Simulation summary

Q: What does rev-vdW-DF2 give for IrCuBr6 (C2/m)?
A: The volume is 26.0 Å³/atom.

Task: estimate the DFT-r2SCAN result for Au2IrMg3 (P4/mmm).
Answer: elastic constant C33 124.9 GPa, elastic constant C44 65.02 GPa, Poisson's ratio (Hill average) 0.308, longitudinal speed of sound in a polycrystal 3.957 km/s, transverse speed of sound in a polycrystal 2.085 km/s and elastic Debye temperature 272.8 K

Task: estimate the SevenNet-0 (machine-learned potential) result for Al5BP6 (C2/m).
Answer: formation energy -0.21 eV/atom

Task: estimate the PET-OMAD-S+D3(BJ) (machine-learned potential) result for Cu3N (Pm-3m) (-0.8% biaxial strain in the (110) plane).
Answer: energy relative to the unstrained cell 0.936 meV/atom and mean in-plane stress, positive in tension -1.474 GPa

Q: What does DFT-r2SCAN give for IrY6O12 (R-3) (+3% uniaxial deformation along [0001])?
A: The volume is 13.7 Å³/atom.

Q: What does DFT-HSE06 give for Pb2STe (R-3m) (R-3m-type order, 38% pairs of dissimilar atoms)?
A: The calculated band gap is 0.90 eV.

Task: estimate the DFT (LDA) result for CsGeF3 (R3c) (remark: doubtful: it includes the strain energy of another functional's geometry).
Answer: formation energy -2.61 eV/atom

Task: estimate the mBJ result for TiSrO3 (Imma).
Answer: median energy of the optical transitions 6.689 eV

Task: estimate the HSE06+D3 result for GeS2 (P42/nmc) (pressurized to 1 GPa).
Answer: calculated band gap 2.43 eV
When GeS2 (phase not stated) at ambient pressure is measured, the band gap is 3.4 eV.

Task: estimate the DFT-PBEsol result for Ga2Ir4WMo (P4/mmm).
Answer: formation energy -0.40 eV/atom

Q: What does DFT-HSE06 give for Al3Pt2 (P-3m1) (-2.4% uniaxial deformation along [0001]) (remark: doubtful)?
A: The energy relative to the unstrained cell is 8.439 meV/atom.

Q: What does DFT-PBEsol give for CuAg2Li3 (Amm2) ((001) biaxial strain, ε = -2%)?
A: The volume is 14.6 Å³/atom.

Q: What does PET-OMat-S (machine-learned potential) give for Ta2VSe4 (C2/m)?
A: The bulk modulus is 80 GPa.

Q: What does DFT-PBEsol give for anatase (TiO2) ((001) biaxial strain, ε = -2%)?
A: The lattice constant a is 3.698 Å, the lattice constant c is 9.882 Å, the density is 3.926 g/cm³, the mean distance to the nearest neighbour is 1.906 Å, the shortest distance from Ti to its first shell of neighbours is 1.906 Å and the longest distance from Ti to its first shell of neighbours is 2.009 Å.
Experimentally, unstrained TiO2 (anatase, I41/amd) has a = 3.784, c = 9.515 Å and a density of 3.84 g/cm³ (specific gravity).

Task: estimate the B1WC result for Al2Ga3P2Sb3 (I-4m2) (sheared by +1.5% between the [110] and [001] axes).
Answer: calculated band gap 0.99 eV

Task: estimate the PET-OMat-S (machine-learned potential) result for TaV2C2 (C2/c) (in the Zr2TaC2 lattice).
Answer: shear modulus (Hill average) 59.27 GPa, Young's modulus (Hill average) 107.1 GPa, Poisson's ratio (Hill average) -0.097, longitudinal speed of sound in a polycrystal 3.978 km/s, transverse speed of sound in a polycrystal 2.934 km/s and elastic Debye temperature 383.2 K

Q: What does DFT-PBEsol give for UPd2Ge2 (I4/mmm)?
A: The formation energy is -0.43 eV/atom.

Q: What does DFT-r2SCAN give for Sc2S2Te (Immm) ((001) biaxial strain, ε = -1.5%)?
A: The electron effective mass is 0.72 m_e.

Q: What does DFT-r2SCAN give for 3C-Ag ((110) biaxial strain, ε = -0.75%)?
A: The density is 10.44 g/cm³, the mean distance to the nearest neighbour is 2.881 Å, the shortest distance from Ag to its first shell of neighbours is 2.881 Å, the longest distance from Ag to its first shell of neighbours is 2.925 Å and the strain normal to the (110) plane is 0.765 %.
Experimentally, unstrained Ag (Fm-3m) has a density of 10.5 g/cm³ (pure).

Task: estimate the HSE06+D3 result for nitronium nitrate (N2O5) (pressurized to 2 GPa).
Answer: volume 11.1 Å³/atom
Experimentally, N2O5 (P63/mmc) at ambient pressure has a volume of 11.89 Å³/atom (diffraction).

Q: What does MACE-MPA-0 (machine-learned potential) give for Gd4BiSbN4 (P4/mmm) (remark: doubtful: it relaxed to a cell whose proportions differ from the given one's by over 8%)?
A: The volume is 21.4 Å³/atom.

Q: What does mBEEF give for NiPd7 (Fm-3m) (spin polarisation off) (remark: doubtful: it includes the strain energy of another functional's geometry)?
A: The energy relative to the ferromagnetic start is 382.4 meV per Ni atom.

Task: estimate the r2SCAN+D4 result for C6H4N2O (P21/c) (pressurized to 1 GPa).
Answer: volume 9.6 Å³/atom
In the lab, C6H4N2O (P21/c) at ambient pressure shows a volume of 10.66 Å³/atom (295 K, diffraction).

Q: What does HSEsol give for Cu2LuGeP (I4mm)?
A: The calculated band gap is 0.00 eV.